Computed values

| formula | symmetry | system | method | result | measured |
|---|---|---|---|---|---|
| Co5CuAl6 | No. 65 | - | vdW-DF2 | near-Fermi-level density of states (DOS, window half-width ≈ 0.4 eV) 0.521 states/eV per atom; spin polarisation near the Fermi level 10.73 %; max. atomic spin moment ms 0.324 μ_B | - |
| Mg2InBi | No. 123 | Sn-for-Bi substitution, 1 in 8 | MS0 | near-Fermi-level density of states (DOS, window half-width ≈ 0.4 eV) 0.383 states/eV per atom | - |
| Ti4Al3 | No. 65 | Zn-for-Al substitution, 1 in 12 | HSE12s | near-Fermi-level density of states (DOS, window half-width ≈ 0.4 eV) 0.495 states/eV per atom | - |
| Sc3Au2CuZn3 | P31m | neutral H interstitial, 27-atom cell | DFT (PBEsol) | near-Fermi-level density of states (DOS, window half-width ≈ 0.4 eV) 0.614 states/eV per atom | - |
| Nb15Ru | Pm-3m | neutral Nb vacancy (site 2 of 4), 32-atom cell | TM | near-Fermi-level density of states (DOS, window half-width ≈ 0.4 eV) 1.140 states/eV per atom | - |
| AlB2-type CrB2 | P6/mmm | - | DFT (PBEsol) | near-Fermi-level density of states (DOS, window half-width ≈ 0.4 eV) 0.750 states/eV per atom; spin polarisation near the Fermi level 43.52 %; max. atomic spin moment ms 0.576 μ_B | ordered moment 0.5 μB (hexagonal C32 (AlB2-type), single crystal, for Cr, neutron scattering) |
| Ti3InS6 | No. 164 | O-for-S substitution (site 1 of 3), 1 in 24 | GFN1-xTB (tight binding) | near-Fermi-level density of states (DOS, window half-width ≈ 0.4 eV) 1.663 states/eV per atom | - |
| PtV2S6 | - | Ti-for-vanadium substitution in a sheet, 1 in 6 | vdW-DF2 | near-Fermi-level density of states (DOS, window half-width ≈ 0.4 eV) 0.258 states/eV per atom | - |